Simulation summary

According to optB88-vdW, the trigonal PtSeTe (11-20) surface (P3m1) (5.9 Å film) has a surface formation energy of 0.90 J/m2.
At the DFT (PBE) level, a neutral hafnium monovacancy (VHf) in trigonal HfZrSe2Te2 (P3m1) (24-atom cell, from the pure elements) (remark: doubtful: it includes the strain energy of another functional's geometry) shows a formation energy of 4.45 eV.
According to PBE+D3(BJ), a nanosheet of monoclinic As2Se3 (C2/m) (1 layer) has a cleavage energy of 0.50 J/m2.
As measured, TaS2 (P63/mmc) has a work function of 5.6 eV. At the optB88-vdW level, a nanosheet of rhombohedral TaS2 (R-3m) (3 layers) shows a work function Φ of 5.33 eV.
At the HSE06@PBE level, a nanosheet of orthorhombic Ge2SSe (Pmc2_1) (2 layers) (remark: doubtful) shows an electron affinity of 3.23 eV.
According to BLYP, hexagonal CaMgCuS3 (P-62m) has a formation energy from the elements of -1.20 eV per atom.
According to DFT (PBE), the (11-20) surface of RbLuSe2 (R-3m) (6.2 Å film) has a mean nearest-neighbour distance of 2.909 Å, a geometric slab thickness excluding atomic radii of 5.110 Å and a smallest interatomic separation of 2.661 Å.
According to DFT (PBEsol), orthorhombic RuNiSnSi (Pmn2_1) has a calculated energy gap of 0.00 eV.
At the DFT-LDA level, the trigonal MnZnSe2 (11-20) surface (P3m1) (8.1 Å film) shows a valence band maximum below the vacuum level of 5.04 eV.
According to DFT-LDA, substitutional arsenic on the selenium site (AsSe) in trigonal WTaS3Se (P3m1) (1 in 4) (remark: doubtful: it includes the strain energy of another functional's geometry) has a ΔE_sub of 1.58 eV.
According to rev-vdW-DF2, substitutional phosphorus on the selenium site (PSe) in hexagonal TaMoSe2Te2 (P-6m2) (12.5% P) (remark: doubtful) has a density of electronic states g(E) within roughly 0.4 eV on either side of the Fermi level of 0.533 states/eV per atom.
According to MACE-MPA-0 (machine-learned potential), a neutral nitrogen monovacancy (VN) (site 8 of 8) in monoclinic Si5GeN8 (Pm) (28-atom cell, from the pure elements) has a formation energy of 4.84 eV.
At the PET-OMat-S (machine-learned potential) level, a neutral copper monovacancy (VCu) (6-fold site) in tetragonal Mg3PdCu8 (P-4m2) (24-atom cell, from the pure elements) shows a formation energy of 0.93 eV.
According to GLLB-SC, trigonal SiGe (P3m1) has a calculated direct band gap of 1.443 eV.
According to DFT (PBEsol), a neutral lithium monovacancy (VLi) in cubic Li2S (48-atom cell, S-rich) has a formation energy of 1.34 eV.
According to DFT (PBE), trigonal CdCu3O4 (P3m1) has a unit-cell parameter a of 3.267 Å and a c lattice constant of 11.07 Å.
At the DFT (PBE) level, a tin substitutional (SnSb) in monoclinic Sb (C2/m) (under -1% of biaxial strain in the (10-10) plane, 6.25% Sn) (remark: doubtful) shows a density of electronic states g(E) within roughly 0.4 eV on either side of the Fermi level of 0.248 states/eV per atom.
According to MS2, MoRu2IrO8 (Pm) has a magnetization M of 0.09 Bohr magnetons per atom.
At the DFT (PBEsol) level, substitutional cobalt on the silicon site (CoSi) in tetragonal Sn2GeSi (P-4m2) (1 in 8) shows a unit-cell parameter a of 4.274 Å, a c lattice constant of 6.014 Å, an average bond length at the dopant site (4 nearest neighbors) of 2.460 Å and an atomic volume change ΔΩ/Ω0 of -0.993 %.
According to r2SCAN meta-GGA, the (010) surface of TiMo3N2 (Imm2) (4.2 Å film) (remark: doubtful: it includes the strain energy of another functional's geometry) has a surface formation energy of 1.92 J/m2.
According to r2SCAN meta-GGA, trigonal Ge3As4 (P31c) has a calculated largest eigenvalue gap in the neighborhood of the Fermi level of 0.302 eV and a calculated gap between the highest occupied and lowest unoccupied levels of 0.302 eV.
According to PW91, the trigonal In2NP (11-20) surface (P3m1) (3.9 Å film) has a surface formation energy of 0.40 J/m2.
According to r2SCANh, a neutral B vacancy (site 2 of 2) in AlB5N6 (P31m) (36-atom cell) has a calculated largest eigenvalue gap in the neighborhood of the Fermi level of 4.104 eV, a calculated gap between the highest occupied and lowest unoccupied levels of 1.739 eV, a total spin moment ms of the cell of 3 μ_B and a largest single-site spin moment (m_max) of 0.542 μ_B.
At the r2SCAN meta-GGA level, Se substituting for S (next to 3 Cd and 1 Hg) in CdHgZnS3 (Cm) (1 in 18) shows a calculated largest eigenvalue gap in the neighborhood of the Fermi level of 1.058 eV and a calculated gap between the highest occupied and lowest unoccupied levels of 1.058 eV.
At the DFT (PBEsol) level, the orthorhombic AgCuAs2S2 (100) surface (Pmn2_1) (5.7 Å film) shows a surface formation energy of 0.37 J/m2.
According to DFT (PBEsol), hexagonal CsRbNi2Cl6 (P-6m2) has a calculated energy gap of 0.88 eV.
In experiments on AgGaS2 (I-42d), the band gap is 2.6 eV (chalcopyrite, direct, approximate). According to DFT (PBE), chalcopyrite AgGaS2 has a calculated energy gap of 0.94 eV.
At the DFT-LDA level, the orthorhombic Ti2HfCN2 (010) surface (Immm) (8.9 Å film) shows a work function Φ of 3.39 eV.
According to DFT-LDA, substitutional cadmium on the gallium site (CdGa) in orthorhombic GaSc3N4 (Pmm2) (1 in 4) (remark: doubtful: it includes the strain energy of another functional's geometry) has a ΔE_sub of 2.21 eV.
According to DFT (PBE), cubic Mg4SO3 (Pm-3m) (remark: doubtful: the cell and its end members may not have kept one structure) has an energy of mixing ΔE_mix (reference states: MgO and MgS, both in space group Fm-3m) of 318.7 meV atom⁻¹.
According to PET-OMat-S (machine-learned potential), the trigonal CdSn2Te3 (10-10) surface (P-3m1) (15.5 Å film) has a surface formation energy of 0.20 J/m2.
According to DFT (PBEsol), a neutral oxygen monovacancy (VO) (5-fold site) in orthorhombic YAlO3 (Imma) (40-atom cell, from the pure elements) has a formation energy of 6.63 eV.